Calculated properties

## Ni₂ZrSi, (10-10)-oriented film, about 10 Å thick (on the ordered crystal's own axes), with Pt for the outermost Ni
GGA-PBEsol results
workfunction: 4.13 eV

## MoF5 (space group C2/c), neutral F vacancy (site 2 of 3), 36-atom cell
LDA results
computed largest eigenvalue gap in the neighborhood of the Fermi level: 2.974 eV
computed energy gap between occupied and unoccupied states: 0.000 eV

## SnInSr₂ (space group P2₁/m, monoclinic), Ca_{Sr} (next to 4 In and 3 Sn), 1 in 16
SevenNet-l3i5 (machine-learned potential) results
substitutional energy: 0.09 eV

## NiPd₂Pt₂Fe₅(110) slab (space group P4mm, tetragonal), 3.7 Å film
GGA-PBEsol results
workfunction: 4.93 eV

## rhombohedral holmium oxide fluoride
GGA-PBEsol results
ΔE_f: -3.77 eV/atom
measured: formation enthalpy = -1220 kJ/mol (powder, 298 K, oxide melt drop solution calorimetry)

## Pd₃Ge(010) slab (space group Pnma, orthorhombic), 11.6 Å film
r2SCAN+SOC results
remark: doubtful: it includes the strain energy of another functional's geometry
surface energy σ: 1.64 J m⁻²

## NiCaCN, (100)-oriented film, about 9 Å thick (on the ordered crystal's own axes), with Sr for the outermost Ca
GGA-PBEsol results
D(E) averaged from about 0.2 eV below to about 0.2 eV above E_F: 0.472 states/eV per atom

## Cu₄Y (space group Fmmm, orthorhombic), Sc_{Y}, 1 in 6
HSE06 results
D(E) averaged from about 0.4 eV below to about 0.4 eV above E_F: 0.375 states/eV per atom

## WV₂ (space group I4/mmm, tetragonal), neutral v_{W}, 27-atom cell
r²SCAN results
avg. 1NN radial relaxation around the defect (+ outward, − inward): -0.082 Å
maximum displacement of a host atom from its unrelaxed position: 0.082 Å

## CdMgSSe(110) slab (space group P4/mmm, tetragonal), 8.2 Å film
HSE06 results
VBM depth below vacuum: 5.25 eV

## In₅La₃ (space group Cmcm, orthorhombic)
HSE06 results
compression modulus: 54 GPa

## GaIn₂Se₂S (space group P3m1, trigonal), neutral V_{Se} (site 3 of 4), 36-atom cell, from the pure elements
rVV10 results
E_f: 2.73 eV

## Sn₂Pr (space group Cmmm, orthorhombic)
GGA-PBEsol results
atomic volume: 25.9 A^3/atom

## MnCo2Ge (space group Fm-3m), As substituting for Co, 25% As
vdW-DF results
D(E) averaged from about 0.4 eV below to about 0.4 eV above E_F: 0.888 states/eV per atom
spin polarization near the Fermi level: -38.85 %
net μ_spin per cell: 8.72 Bohr magnetons
maximum local spin moment: 3.251 Bohr magnetons

## In₂AuPd₈(001) slab (space group C2/m, monoclinic), 6.0 Å film
r²SCAN results
⟨d_NN⟩: 2.712 Å
vertical distance between the film's topmost and bottommost nuclei: 5.213 Å
minimum interatomic distance: 2.671 Å

## Pd₅CoAs (space group P4/mmm, tetragonal), neutral V_{Pd} (11-fold site), 28-atom cell
GGA-PBEsol results
D(E) averaged from about 0.4 eV below to about 0.4 eV above E_F: 0.839 states/eV per atom
net μ_spin per cell: 0.060 Bohr magnetons
maximum local spin moment: 2.235 Bohr magnetons

## AlInPSb (space group Pmc2₁, orthorhombic), neutral V_{Al}, 32-atom cell, from the pure elements
PET-MAD-S 1.6 (machine-learned potential) results
E_f: 2.99 eV

## PdCo₆Fe(11-20) slab (space group P3m1, trigonal), 6.3 Å film
HSE06 results
computed band gap: 0.00 eV

## AuRh₂La₅ (space group Fmmm, orthorhombic), neutral Au_{Rh} (site 1 of 2), 32-atom cell
r2SCAN+D3(BJ) results
D(E) averaged from about 0.4 eV below to about 0.4 eV above E_F: 1.031 states/eV per atom

## cinnabar-type mercury monoxide, Mn_{Hg}, 1 in 12
HSE06 results
computed largest eigenvalue gap in the neighborhood of the Fermi level: 0.932 eV
computed energy gap between occupied and unoccupied states: 0.197 eV
net μ_spin per cell: 5 Bohr magnetons
maximum local spin moment: 4.074 Bohr magnetons
measured: undoped HgO (Pnma): band gap = 2.21 eV (300 K)

## Au₅Ag₃Ti₄ (space group Imm2, orthorhombic)
PET-OMat-S (machine-learned potential) results
θ_D from elastic constants: 211.5 K

## YAuO (space group P4/nmm), Ta substituting for Y, 1 in 8
HSE06 results
computed energy gap between occupied and unoccupied states: 0.000 eV

## Y₄SeS₇ (space group P1, triclinic)
r²SCAN results
S-wave velocity of the polycrystalline material: 2.839 km/s
θ_D from elastic constants: 330.6 K

## CrTiHf₂N₄ (space group I-4m2, tetragonal)
GGA-PBEsol results
atomic volume: 10.3 A^3/atom

## Zn₄HgSTe₄ (space group I-4, tetragonal)
optB88-vdW results
computed band gap: 0.92 eV

## ZrLu₂O₅, (001)-oriented film, about 11 Å thick (on the ordered crystal's own axes), with La for the outermost Lu
vdW-DF2 results
VBM depth below vacuum: 3.27 eV

## HgCd₂MgSe₄ (space group Pmm2, orthorhombic), neutral V_{Hg}, 32-atom cell, from the pure elements
HSE06 results
remark: doubtful: it includes the strain energy of another functional's geometry
E_f: 3.66 eV

## GaNi₄Zr₂Sb (space group P-3m1, trigonal), neutral V_{Sb}, 32-atom cell, from the pure elements
HSE06 results
remark: doubtful: it includes the strain energy of another functional's geometry
E_f: 3.60 eV

## VMn₂Zr (space group P4/mmm, tetragonal)
GGA-PBEsol results
net magnetization: 0.13 μB per atom

## CuIr₅MoW₅ (space group Pm, monoclinic), neutral V_{W} (site 1 of 5), 24-atom cell, from the pure elements
PET-MAD-S 1.6 (machine-learned potential) results
E_f: 2.77 eV

## Rh5AgIn4 (space group P4/mmm), (101) surface, 12.5 Å film
r2SCAN+D3(BJ)-ATM results
surface energy σ: 2.14 J m⁻²

## Nb₂TiAs (space group I-4, tetragonal)
GGA-PBEsol results
D(E) averaged from about 0.4 eV below to about 0.4 eV above E_F: 0.813 states/eV per atom
G_H: 63.98 GPa
VRH-averaged elastic modulus E: 171.6 GPa
second-order elastic constant C11: 233.4 GPa
second-order elastic constant C12: 172.6 GPa
second-order elastic constant C13: 122.9 GPa